Calculated properties

Compound & Symmetry & Case & Functional & Remark & Bulk modulus [GPa] & observed \\
\hline
Ba$_2$HgS$_2$Br$_2$ & C2/m & - & GGA-PBEsol & - & 13 & - \\
calcium orthogermanate & Ama2 & - & rigid-ion Morse (force field) & - & 77 & - \\
Rb$_2$Zn$_2$OSe$_2$ & C2/m & - & GGA-PBEsol & - & 31 & - \\
SrCdCu$_4$O$_6$ & Pmm2 & - & GGA-PBEsol & - & 82 & - \\
Co$_5$Pt & Cmmm & - & GGA-PBEsol & - & 244 & - \\
InAl4P3As2 & I-4m2 & - & PET-MAD-S 1.6 (machine-learned potential) & - & 72 & - \\
SrIrCoSi$_2$ & I$\bar{4}$m2 & - & GGA-PBEsol & - & 107 & - \\
NbRuIr$_2$ & P4/mmm & - & GGA-PBEsol & - & 331 & - \\
Au$_3$GeBi$_2$ & I4/mmm & - & GGA-PBEsol & - & 87 & - \\
InAlAsBi & P$\bar{4}$m2 & - & PET-MAD-S 1.6 (machine-learned potential) & - & 49 & - \\
TaNb$_3$As$_4$P$_4$ & P1 & - & PET-MAD-S 1.6 (machine-learned potential) & - & 124 & - \\
VNi$_2$Al$_3$ & P4/mmm & - & GGA-PBEsol & - & 165 & - \\
ZnHfF$_6$ & R$\bar{3}$ & - & PET-MAD-S 1.6 (machine-learned potential) & - & 15 & - \\
Y$_2$SSe$_2$ & Immm & - & GGA-PBEsol & - & 48 & - \\
B2 YZn & Pm$\bar{3}$m & external pressure of 2 GPa & PET-OMAD-S (machine-learned potential) & - & 67 & YZn (Pm-3m) at ambient pressure: bulk modulus 62 GPa \\
Cd2Zn3Te5 & I-4m2 & - & PET-OMat-S (machine-learned potential) & - & 39 & - \\
Sn$_2$PtTe$_6$ & P$\bar{3}$m1 & - & rVV10 & - & 48 & - \\
CsRbNaAlH$_6$ & F$\bar{4}$3m & - & GGA-PBEsol & - & 27 & - \\
ZrAgIn & P6$_3$/mmc & - & HSE & - & 102 & - \\
LiCa$_4$Al$_3$N$_6$ & Im$\bar{3}$m & - & SevenNet-0 (machine-learned potential) & - & 40 & - \\
titanium ditelluride & Fd$\bar{3}$m & - & r²SCAN & - & 35 & TiTe2 (1T, CdI2-type trigonal, P-3m1): bulk modulus 28.6 GPa (powder, high-pressure synchrotron XRD) \\
Sc2TeS & R-3m & - & SevenNet-l3i5 (machine-learned potential) & - & 77 & - \\
ZrCuIn & P63/mmc & - & PET-OMAD-S (machine-learned potential) & - & 111 & - \\
LiCuSc2Se4 & I-42m & - & PET-OMat-S (machine-learned potential) & - & 44 & - \\
SrMgAuSi$_2$ & I$\bar{4}$m2 & - & GGA-PBEsol & - & 76 & - \\
InScB2Sb4 & I-42m & - & MACE-MPA-0 (machine-learned potential) & doubtful: it relaxed to a cell whose proportions differ from the given one's by over 8% & 44 & - \\
Sc$_2$NiSb & Amm2 & - & PET-OMat-S (machine-learned potential) & - & 88 & - \\
LiSn2Cl5 & P1 & - & HSE & - & 5 & - \\
TiNbGe & I4/mmm & - & GGA-PBEsol & - & 155 & - \\
CaScCu$_2$Pb$_2$ & P$\bar{3}$m1 & - & HSE & - & 56 & - \\
ordered Ta$_{0.5}$Nb$_{0.5}$Au$_5$ & C2/m & - & PET-OMat-S (machine-learned potential) & - & 145 & - \\
VWCr$_2$ & Fm$\bar{3}$m & - & PET-OMAD-S (machine-learned potential) & - & 242 & - \\